compound & symmetry & system & experiment & theory & remark & result \\
\hline
As1 K1 O5 Zr1 & C2/c, No. 15 & - & - & DFT-PBEsol & - & lowest optical phonon at the zone centre (negative if imaginary) 69.50 cm⁻¹; mean electronic relative permittivity 3.667; long-wavelength refractive index (mean over directions) 1.915 \\
B2 Co1 Mo2 & Immm, No. 71 & - & - & DFT-HSE06 & - & density of states within about 0.2 eV of the Fermi level 0.407 states/eV per atom \\
Al4 Ta1 Ti3 & C2/m, No. 12 & - & - & r2SCAN+SOC & - & energy of formation -0.42 eV per atom \\
InAl3BAs5 & R3m & - & - & DFT-HSE06 & - & computed band gap 0.26 eV \\
FeCo2Ga4 & I4/mmm & - & - & DFT-r2SCAN & doubtful & net moment 0.03 μB per atom \\
CdAg3 & P-6m2 & - & - & MS-PBEl & doubtful & mean Fermi velocity 11.75 10⁵ m/s \\
F2 Te1 Th1 & Pmmn, No. 59 & - & - & SevenNet-0+D3(BJ) (machine-learned potential) & - & volume 19.3 Å³ per atom \\
Hf1 Se2 Te2 Ti1 & P3m1, No. 156 & biaxially strained by +2% in the (0001) plane & - & optB88-vdW & - & volume 27.9 Å³ per atom \\
Al1 Ti2 & I4/mmm, No. 139 & - & - & DFT (LDA) & - & density of states within about 0.2 eV of the Fermi level 0.679 states/eV per atom; mean Fermi velocity 3.120 10⁵ m/s \\
Br2 Se2 Zr1 & C2/m, No. 12 & -3.6% biaxial (001) strain at constant perpendicular cell length & - & rVV10 & without LO-TO splitting & top optical phonon 302 cm⁻¹ \\
Ag1 Al3 Ti1 & P3m1, No. 156 & - & - & r2SCAN+rVV10+SOC & - & volume 17.9 Å³ per atom \\
C1 N1 V1 W3 & Imm2, No. 44 & - & - & DFT-PBEsol & without LO-TO splitting & top optical phonon 758 cm⁻¹ \\
Be3Cd2Zn2Se7 & R3m & - & - & DFT-r2SCAN & - & hole mass (harmonic mean over directions) 0.542 m_e \\
Zn4HfSn3O12 & P-1 & - & - & r2SCAN+D3(BJ) & doubtful: it includes the strain energy of another functional's geometry & energy of formation -2.02 eV per atom \\
BiNbO4 & Cmc21 & - & BiNbO4 (P-1): volume 13.55 Å³/atom (diffraction) & SevenNet-0 (machine-learned potential) & - & volume 14.6 Å³ per atom \\
Al2 In2 N3 P1 & Cm, No. 8 & - & - & BEEF-vdW & - & energy of formation -0.39 eV per atom \\
Cu2 Ga1 O4 Sc1 & P$\bar{3}$m1, No. 164 & - & - & DFT-r2SCAN & - & mean electron mass 0.49 electron masses \\
Ba2 In3 Mg1 & Cm, No. 8 & external pressure of 0.5 GPa & - & DFT-HSE06 & - & computed band gap 0.00 eV \\
Fe1 V5 & Cmmm, No. 65 & - & - & DFT-PBEsol & - & density of states within about 0.2 eV of the Fermi level 0.987 states/eV per atom; shear modulus (Hill average) 56.66 GPa; Young's modulus (Hill average) 156.5 GPa; Poisson's ratio (Hill average) 0.381; longitudinal speed of sound in a polycrystal 6.485 km/s; transverse speed of sound in a polycrystal 2.846 km/s \\
Fe2P-type barium chloride & - & - & BaCl2 (α, Pnma): refractive index 1.736 & DFT-r2SCAN & - & mean electronic relative permittivity 3.081; long-wavelength refractive index (mean over directions) 1.755; birefringence (extraordinary less ordinary index) -0.021 \\
Br1 Cl2 Rb1 & R$\bar{3}$m, No. 166 & - & Br1 Cl2 Rb1 (phase not stated): formation enthalpy -116.2 kcal/mol (298 K) & RPA@r2SCAN & doubtful: it includes the strain energy of another functional's geometry & energy of formation -1.23 eV per atom \\
Hf1 N1 Ti1 Zr2 & Pmmm, No. 47 & - & - & RPA@r2SCAN & - & energy of mixing from Hf2Zr2N and Ti2Zr2N in the P4/mmm structure -7.052 meV/atom \\
Al1 In1 N2 & R3m, No. 160 & - & - & DFT-HSE06 & without LO-TO splitting & top optical phonon 798 cm⁻¹ \\
cobalt phosphosulfide & Pmn2$_1$, No. 31 & +2% uniaxial deformation along [100] & - & PET-OMat-S (machine-learned potential) & without LO-TO splitting & top optical phonon 442 cm⁻¹ \\
Ba1 Pd1 Te2 & I$\bar{4}$m2, No. 119 & - & - & DFT-r2SCAN & - & volume 31.1 Å³ per atom \\
As1 Ga1 In1 Sb1 & Pmm2, No. 25 & -4.5% uniaxial deformation along [100] & - & SCAN & - & computed band gap 0.00 eV \\
Au1 Cu1 Ga1 & P3m1, No. 156 & - & - & DFT-r2SCAN & - & computed band gap 0.00 eV \\
wolframite-type NiMoO4 & P2/c & -2% biaxial strain in the (001) plane & - & r2SCAN+rVV10 & not the ground state & net moment 0.33 μB per atom \\
Al1 As3 In3 P1 & Pmm2, No. 25 & - & - & HISS & - & volume 25.7 Å³ per atom \\
Al4 Ir1 & R$\bar{3}$m, No. 166 & - & - & DFT-HSE06 & without LO-TO splitting & top optical phonon 390 cm⁻¹ \\
Mo1 S4 W1 & P$\bar{6}$m2, No. 187 & - & Mo1 S4 W1 (alloy, P63/mmc): band gap 1.4 eV (photoluminescence at ambient conditions) & revPBE0 & - & computed band gap 2.05 eV \\
SrTiSb & I4/mmm & - & - & DFT-r2SCAN & doubtful: a missing or small moment may come from starting with too little spin, or none & density 5.140 g/cm³; mean distance to the nearest neighbour 3.028 Å; lattice constant a 4.382 Å; lattice constant c 17.31 Å; mean distance from the Ti site to its 8 nearest neighbours 3.006 Å \\